Computed values

[PBEsol] Zn2MoO4(SeO3) in P2_1, No. 4: atomic volume = 13.9 Å^3/atom; vs experiment: volume = 13.87 Å³/atom (293 K, diffraction)
[r2SCAN0] cubic silicon nitride: atomic volume = 8.1 Å^3/atom; vs experiment: Si3N4 (P63/m): volume = 10.40 Å³/atom (295 K, diffraction)
[PBE+D3] CaAlSiN3 (CASN) in Cc, No. 9: atomic volume = 11.7 Å^3/atom
[r2SCAN] MnPd in Pm-3m, No. 221: atomic volume = 14.8 Å^3/atom; vs experiment: volume = 15.63 Å³/atom (diffraction)
[optB88-vdW] monoclinic europium phosphate: atomic volume = 12.1 Å^3/atom; vs experiment: volume = 11.73 Å³/atom (diffraction)
[PBE+D3] Tl3AsSe3 (thallium arsenic selenide) in R3m, No. 160: atomic volume = 28.6 Å^3/atom; vs experiment: volume = 28.50 Å³/atom (diffraction)
[PBE] RbPb2Cl5 in P2_1/c, No. 14: atomic volume = 30.4 Å^3/atom
[BLYP] cubic strontium chloride: atomic volume = 30.4 Å^3/atom; vs experiment: volume = 28.23 Å³/atom (diffraction)
[r2SCAN+D4] D022 niobium trialuminide: atomic volume = 15.6 Å^3/atom
[PBE] HgSO4 (mercuric sulfate) in Pmn2_1, No. 31: atomic volume = 14.0 Å^3/atom; vs experiment: volume = 12.59 Å³/atom (diffraction)
[rev-vdW-DF2] GdRu2 in P63/mmc: atomic volume = 17.7 Å^3/atom
[HSE06+D3] Bi2MoO6 in P2_1/c, No. 14 (remark: D3 may have made this false): atomic volume = 14.7 Å^3/atom; vs experiment: Bi2MoO6 (Pca21): volume = 13.64 Å³/atom (diffraction)